Computed values

PBEsol predicts that AlCu [P4/mmm, no. 123] has a D(E) averaged from about 0.2 eV below to about 0.2 eV above EF of 0.296 states/eV per atom, an average Fermi velocity of 9.166 10⁵ m/s, a direction-averaged Drude plasma frequency of 7.878 eV, an unscreened plasma energy in the basal plane of 7.342 eV, a ħω_p,c of 8.853 eV and a ρ × λ (directional average) of 8.542 10⁻¹⁶ Ω m².

MACE-MPA-0 (machine-learned potential) predicts that V2BaH2 [P-3m1, no. 164] has a minimum optical phonon frequency ω_min at the Γ point (imaginary modes negative) of 73.44 cm^-1.

When ZnO (hexagonal, P63mc) at ambient pressure is measured, the electron mass is 0.27 m_e (300 K). r2SCAN predicts that wurtzite ZnO [P63mc] (at 2.5 GPa) has a CBM effective mass of 0.19 mₑ.

PET-OMat-S (machine-learned potential) gives Zr3CN2 [I4/mmm, no. 139] a cell volume per atom of 12.4 Å3/atom.

PBEsol gives ScLaP2 [P4/mmm, no. 123] a B0 of 83 GPa.

Experimentally, unstrained Pt2Si (I4/mmm) has a volume of 15.49 Å³/atom (diffraction). revPBE gives Pt2Si [I4/mmm] (+3% biaxial strain in the (001) plane) a cell volume per atom of 15.9 Å3/atom.

PBEsol gives Ca3NSb [Pm-3m, no. 221] (-2% isotropic strain within the (111) plane) (remark: without LO-TO splitting) a highest optical phonon frequency at Γ of 339 cm^-1.

Experimentally, Ag (P63/mmc) has a volume of 17.81 Å³/atom (diffraction). EAM (force field) gives hcp Ag [P63/mmc, no. 194] (initial structure: hcp) a cell volume per atom of 17.1 Å3/atom.

PBEsol gives rock-salt TiN (+1% (110) biaxial strain, out-of-plane dimension fixed) a λ of 0.710 and a conduction-electron mean free path at 300 K of 3.945 nm.

WC predicts that antifluorite Be2C (-1.6% isotropic strain within the (001) plane) has a computed Eg of 1.00 eV.

PET-OMat-S (machine-learned potential) predicts that MoAg [P4/nmm, no. 129] has a minimum optical phonon frequency ω_min at the Γ point (imaginary modes negative) of -115.8 cm^-1.

r2SCAN predicts that GaBP2 [P3m1, no. 156] has a minimum optical phonon frequency ω_min at the Γ point (imaginary modes negative) of 124.5 cm^-1.

PBEsol predicts that Al3Pt2 [P-3m1, no. 164] (under uniaxial strain of +1% in the [0001] direction) has an avg. transverse strain εT of -0.265 %.

In experiments on unstrained LiCl (rock salt, Fm-3m), the band gap is 9.4 eV (mostly low-temperature values). GW (G0W0@LDA) gives rock-salt LiCl [Fm-3m] (+3.6% biaxial strain in the (001) plane) a computed Eg of 8.85 eV.

PET-MAD-S 1.6 (machine-learned potential) gives AlIrWTi [F-43m, no. 216] a G_VRH of 52.44 GPa, a Young's modulus E in the Hill approximation of 145.2 GPa, a C11 of 239.2 GPa, a C12 of 194.2 GPa, a C44 of 91.23 GPa and a Poisson's ratio (Hill) of 0.384.

LDA predicts that rock-salt NbC [Fm-3m] (+1.5% uniaxial strain along [001], other dimensions held) has a ρ0λ within the basal plane of 7.055 10⁻¹⁶ Ω m², a ρλ along the c-axis of 7.139 10⁻¹⁶ Ω m², an E(ε) − E(0) of 5.184 meV atom⁻¹ and a σ (uniaxial, tension positive) of 10.27 GPa.